| Crystal | Symmetry | measured | Theory | Remark | Result |
|---|---|---|---|---|---|
| triiron nitride (Fe3N) | P6322 | ordered moment = 2.2 μB (powder, for Fe, 4.2 K, time-of-flight neutron diffraction) | AM05 | - | electronic DOS in a window of about ±0.2 eV centered on the Fermi energy 0.805 states/eV per atom; spin polarisation near the Fermi level -48.82 %; largest atomic spin magnetic moment 2.081 Bohr magnetons |
| Sr2Zr2Ir4Ga | C2/m | - | LDA (VWN) | - | electronic DOS in a window of about ±0.2 eV centered on the Fermi energy 0.589 states/eV per atom |
| TaCu | R-3m | - | MS2 | - | electronic DOS in a window of about ±0.2 eV centered on the Fermi energy 0.750 states/eV per atom; Fermi velocity averaged over the Fermi surface 5.296 10⁵ m/s |
| cubic vanadium monoxide | - | - | DFT (PBEsol) | not the ground state; doubtful | electronic DOS in a window of about ±0.2 eV centered on the Fermi energy 1.165 states/eV per atom; Fermi velocity averaged over the Fermi surface 4.433 10⁵ m/s |